Simulation summary

An atomically thin sheet of Mo6Ta6S11NSe12 was studied in DFT-HSE06 (remark: doubtful), where its WF equals 5.97 eV.

The (100) surface plane of CuRu2O6 [#136] (9.0 Å film) was studied in DFT-PBEsol, where its WF equals 6.25 eV.

Within DFT-PBEsol, the (001) surface plane of AlTi8 [#139] (3.9 Å film) is found to have a WF of 3.83 eV.

Within TM, the (11-20) surface plane of Bi2PtSe [#166] (4.0 Å film) (remark: doubtful) is found to have a WF of 4.22 eV.

Within r2SCAN+SOC, the (100) surface plane of RhLaSi2 [#11] (8.8 Å film) is found to have a WF of 2.74 eV.

The (10-10) surface plane of Pt5Co [#189] (4.1 Å film) was studied in HISS, where its WF equals 5.08 eV.

Within DFT-r2SCAN, the (110) surface plane of Ag5Au4 [#139] (18.3 Å film) is found to have a WF of 4.67 eV.

Within DFT-HSE06, a (110)-oriented film of GaPdBa (about 10 Å thick (on the ordered crystal's own axes), with Ca for the outermost Ba) is found to have a WF of 2.69 eV.

The (110) surface plane of Au2ScSi [#63] (11.1 Å film) was studied in DFT-HSE06, where its WF equals 4.76 eV.

Within r2SCAN+SOC, the (10-10) surface plane of LaBaTe2 [#166] (8.0 Å film) is found to have a WF of 3.00 eV.

Within DFT-PBEsol, the (101) surface plane of CoIr2 [#139] (10.3 Å film) is found to have a WF of 5.02 eV.

The (100) surface plane of Mo4W3Ta [#71] (7.9 Å film) was studied in HISS, where its WF equals 4.05 eV.

The (110) surface of MoPt [Pmma] (5.8 Å film) was studied in HSEsol, where its WF equals 4.63 eV.

A (110)-oriented film of GaZr2Y (about 8 Å thick (on the ordered crystal's own axes), with Ta for the outermost Zr) was studied in rev-vdW-DF2, where its WF equals 3.64 eV.

The (101) surface of SrLa3Zn2 [P4/mmm] (10.9 Å film) was studied in DFT-r2SCAN, where its WF equals 3.04 eV.

Within DFT (LDA), a (001)-oriented film of MoV (about 12 Å thick ({100} on the underlying cubic axes), with Re for the outermost Mo) (remark: doubtful) is found to have a WF of 4.62 eV.

The (10-11) surface plane of LaMg2As2 [#164] (10.0 Å film) was studied in DFT-HSE06, where its WF equals 4.46 eV.

The (100) surface plane of perovskite IrSrO3 [#62] (11.2 Å film) was studied in DFT-HSE06 (remark: doubtful: the cells may differ in a second way, such as a distortion that only some of them made, so their differences needn't come from the stated change), where its WF equals 5.37 eV. In experiments on IrSrO3 (orthorhombic perovskite, Pnma), the work function is 5.3 eV (film, XPS secondary electron cut-off).

The (100) surface plane of CuAuZr [#107] (5.1 Å film) was studied in DFT-PBEsol, where its WF equals 4.24 eV.

Within DFT-r2SCAN, the (11-20) surface plane of In2PdIrMg4 [#187] (4.6 Å film) is found to have a WF of 3.75 eV.

The (101) surface of CrPt [P4/mmm] (13.0 Å film) was studied in DFT-PBEsol (remark: not the ground state; doubtful: the cells may be in different spin or electronic states, so their differences needn't come from the stated change), where its WF equals 5.23 eV.

Within r2SCAN+SOC, the (110) surface plane of TiTe4 [#124] (18.2 Å film) is found to have a WF of 4.46 eV.

Within r2SCAN+rVV10+SOC, the (010) surface plane of AlZnZr2 [#38] (10.1 Å film) is found to have a WF of 3.36 eV.

Within DFT-HSE06, the (101) surface plane of CuRh5 [#123] (7.8 Å film) is found to have a WF of 4.55 eV.

The (110) surface plane of Zn3TiSc2 [#123] (4.6 Å film) was studied in DFT-HSE06, where its WF equals 3.95 eV.

Within DFT-PBEsol, the (100) surface plane of CuAg4 [#63] (5.9 Å film) is found to have a WF of 4.44 eV.

Within DFT-PBEsol, the (001) surface plane of Ga3Sr2 [#63] (8.6 Å film) is found to have a WF of 3.15 eV.

The (11-20) surface plane of Zr3YC2S2 [#156] (8.6 Å film) was studied in DFT-r2SCAN, where its WF equals 2.98 eV.

Fe replacing Mn (Fe_Mn) in a sheet of manganese disulfide (MnS2) (8.33% Fe) was studied in DFT-r2SCAN, where its WF equals 6.01 eV.

Within DFT-HSE06, the (100) surface of Cu2AlTeSe2 [Cmc21] (5.9 Å film) is found to have a WF of 5.92 eV.

The (100) surface plane of Al4Cr3 [#139] (7.5 Å film) was studied in DFT-r2SCAN (remark: doubtful), where its WF equals 4.01 eV.

Within DFT-PBEsol, the (111) surface plane of NiRh3 [#221] (8.6 Å film) is found to have a WF of 5.27 eV.